InBi2Te3Cl3 [R3] by HSE -> theoretical lowest direct bandgap 2.45 eV, theoretical Eg^SOC 1.48 eV
RuBr2Cl6 [P-1] by r2SCAN+rVV10 -> theoretical lowest direct bandgap 0.81 eV
AgCs2F6 [I4/mmm] by HSE -> theoretical lowest direct bandgap 2.16 eV
GeSiP2 [R3m] by HSE -> theoretical lowest direct bandgap 2.55 eV
Au2CsAs [R-3m] by HSE -> theoretical lowest direct bandgap 2.27 eV
double perovskite LuBa2SbO6 by HSE -> theoretical lowest direct bandgap 5.41 eV
Al2BiLaO6 [Pc] by HSE -> theoretical lowest direct bandgap 5.06 eV
CsTaS5 [P21] by r2SCAN+rVV10 -> theoretical lowest direct bandgap 1.78 eV
AlZn2NaO4 [I-4] by HSE -> theoretical lowest direct bandgap 4.01 eV, theoretical density 4.26 g/cm3, signed distance to the hull of all other phases (positive above) 72 meV atom⁻¹
Ba4CoO5 [Cmcm] by r2SCAN+U -> theoretical lowest direct bandgap 1.78 eV
orthorhombic SnZnN2 [Pna21] by HSE -> theoretical lowest direct bandgap 1.33 eV
MgTe [P42/mnm] by GGA-PBE -> theoretical lowest direct bandgap 2.34 eV [experiment: MgTe (F-43m): band gap 3.6 eV]
Li2BO2F [Pmc21] by HSE -> theoretical lowest direct bandgap 7.52 eV, theoretical density 2.18 g/cm3
KBF4 [Cmcm] by r2SCAN0 -> theoretical lowest direct bandgap 11.55 eV, theoretical density 2.25 g/cm3, signed distance to the hull of all other phases (positive above) 19 meV atom⁻¹ [experiment: KBF4 (avogadrite, Pnma): density 2.5 g/cm³]
NaCaBi [F-43m] by HSE -> theoretical lowest direct bandgap 1.54 eV, theoretical density 4.29 g/cm3
AlInP2 [Cm] by HSEsol -> theoretical lowest direct bandgap 2.49 eV, theoretical density 3.77 g/cm3, signed distance to the hull of all other phases (positive above) 6 meV atom⁻¹ [experiment: Al0.5In0.5P (alloy, F-43m): smallest direct gap 2.69 eV (film, 5 K)]
TmSeO3Br [P21/m] by HSE (remark: 4f levels left out) -> theoretical lowest direct bandgap 5.56 eV
Ca(N3)2 [Fddd] by HSE -> theoretical lowest direct bandgap 4.80 eV
TlF3 [R-3c] by HSE -> theoretical lowest direct bandgap 3.53 eV
AgNaTe [Pnma] by HSEsol -> theoretical lowest direct bandgap 1.18 eV, theoretical density 5.84 g/cm3
Al3Fe4LaO12 [P1] by r2SCAN+U -> theoretical lowest direct bandgap 2.47 eV
La3WN5 [I4/mcm] by HSE -> theoretical lowest direct bandgap 1.60 eV
Mn2SiO4 [Fd-3m] by r²SCAN -> theoretical lowest direct bandgap 1.89 eV
BaCu2Te2 [I4/mmm] by HSE -> theoretical lowest direct bandgap 0.82 eV